| compound | space group | case | functional | remark | maximum site-projected spin moment [μ_B] | observed |
|---|---|---|---|---|---|---|
| Sn4MnTe5 | I4, no. 79 | - | hybrid DFT (HSE06) | not the ground state | 4.513 | - |
| CuTa2O6 (copper(II) tantalate) | P-1, no. 2 | (100) slab, 14.6 Å slab | LDA+U | not the ground state | 0.669 | - |
| Li5PS4Cl2 | Amm2, no. 38 | point defect Bi_S (4-fold site), 6.25% Bi substitution | hybrid DFT (HSE06) | - | 0.537 | - |
| PtNiF2 | R-3m | (11-20) surface, 8.4 Å film | optB86b-vdW | - | 1.648 | - |
| Rb3NiO2 | - | (100) film, about 9 Å thick, with K for the outermost Rb | DFT-PBEsol | - | 0.854 | - |
| AgCoY2 | P4/mmm, no. 123 | (110) slab, 9.5 Å slab | DFT-PBEsol | - | 0.000 | - |
| HgMnRb2Cl6 | Fm-3m, no. 225 | (100) slab, 10.8 Å slab | hybrid DFT (HSE06) | not the ground state | 4.586 | - |
| KNdW2O8 (potassium neodymium tungstate) | C2/m, no. 12 | - | DD-RSH-CAM | - | 2.929 | - |
| Nb2Cu3O8 | P-1, no. 2 | - | vdW-DF-C09 | not the ground state | 0.003 | ordered moment 0.89 μB (for Cu, the larger of two copper sites' moments, at 1.6 K, by neutron diffraction, on a powder) |
| CdNi4Yb | F-43m, no. 216 | point defect Cu_Ni, 1 out of 16 | DFT-PBEsol | - | 0.199 | - |
| ordered Hf0.75Zr0.25S1.75Se0.25 | Pm, no. 6 | neutral point defect V_S (site 1 of 7), periodic cell with 24 atoms | HSE06+D3(BJ) | - | 0.049 | - |
| Ni2SmGe2 | I4/mmm, no. 139 | (100) slab, 4.1 Å slab | HSE12 | doubtful: the result may have an error that comes from the set-up or the analysis | 5.833 | - |
| MoTaSe2Te2 | P3m1, no. 156 | - | HISS | doubtful | 0.620 | - |
| In4MnMgS8 | R3m, no. 160 | - | DFT (r2SCAN) | - | 4.371 | - |
| HgCuF5 | P-1, no. 2 | - | v2-sregTM | - | 1.011 | - |
| NpNaCO5 | Pmn21, no. 31 | - | MS1 | - | 2.045 | - |